Computed values

Q: What does DFT (PBE) give for MgCdZn2O4 [P3m1] (remark: without LO-TO splitting)?
A: The highest zone-center phonon frequency is 579 cm⁻¹.

Q: What does DFT (PBE) give for AlMo2WN4 [Cm, No. 8] (remark: without LO-TO splitting)?
A: The highest zone-center phonon frequency is 767 cm⁻¹.

Q: What does SevenNet-0+D3(BJ) (machine-learned potential) give for Sn3Se4S2 [P-1, No. 2] (remark: without LO-TO splitting)?
A: The highest zone-center phonon frequency is 256 cm⁻¹.

Task: estimate the PET-OMat-S+D3(BJ) (machine-learned potential) result for InAlSe3 [R3c] (remark: without LO-TO splitting).
Answer: highest zone-center phonon frequency 292 cm⁻¹

Q: What does DFT (PBEsol) give for AgInSn [P3m1] (remark: without LO-TO splitting)?
A: The highest zone-center phonon frequency is 140 cm⁻¹.

Task: estimate the DFT (PBE) result for SnSi2Ge3 [I-4m2, No. 119] (remark: without LO-TO splitting).
Answer: highest zone-center phonon frequency 377 cm⁻¹

Task: estimate the DFT (PBE) result for TaReSi4 [C2/m] (remark: without LO-TO splitting).
Answer: highest zone-center phonon frequency 419 cm⁻¹

Q: What does MACE-MPA-0 (machine-learned potential) give for ordered In0.5Ga0.25Al0.25Sb [R3m, No. 160] (remark: without LO-TO splitting)?
A: The highest zone-center phonon frequency is 284 cm⁻¹.

Task: estimate the PET-OMat-S (machine-learned potential) result for CuCo4 [Immm, No. 71] (remark: without LO-TO splitting).
Answer: highest zone-center phonon frequency 257 cm⁻¹

Task: estimate the MEAM (force field) result for PdFe [P63/mmc, No. 194] (remark: without LO-TO splitting).
Answer: highest zone-center phonon frequency 285 cm⁻¹

Task: estimate the SevenNet-l3i5 (machine-learned potential) result for GaRu3 [P63/mmc, No. 194] (remark: without LO-TO splitting).
Answer: highest zone-center phonon frequency 223 cm⁻¹

Task: estimate the DFT (LDA) result for CaFe2PAs [I4mm] (remark: without LO-TO splitting).
Answer: highest zone-center phonon frequency 433 cm⁻¹

Q: What does PET-OMat-S (machine-learned potential) give for Al3AuCo [P3m1, No. 156] (remark: without LO-TO splitting)?
A: The highest zone-center phonon frequency is 352 cm⁻¹.

Task: estimate the SevenNet-l3i5 (machine-learned potential) result for TiNbC [P3m1] (remark: without LO-TO splitting).
Answer: highest zone-center phonon frequency 577 cm⁻¹

Task: estimate the PET-MAD-S 1.6+D3(BJ) (machine-learned potential) result for ordered In0.8Ga0.2As [Imm2, No. 44] (remark: without LO-TO splitting).
Answer: highest zone-center phonon frequency 245 cm⁻¹
Measurements on In0.8Ga0.2As (alloy, F-43m) find a highest zone-centre phonon of 250 cm⁻¹ (far-infrared reflectivity).

Q: What does PET-OMAD-S (machine-learned potential) give for WNbGe2Si2 [Cm, No. 8] (remark: without LO-TO splitting)?
A: The highest zone-center phonon frequency is 333 cm⁻¹.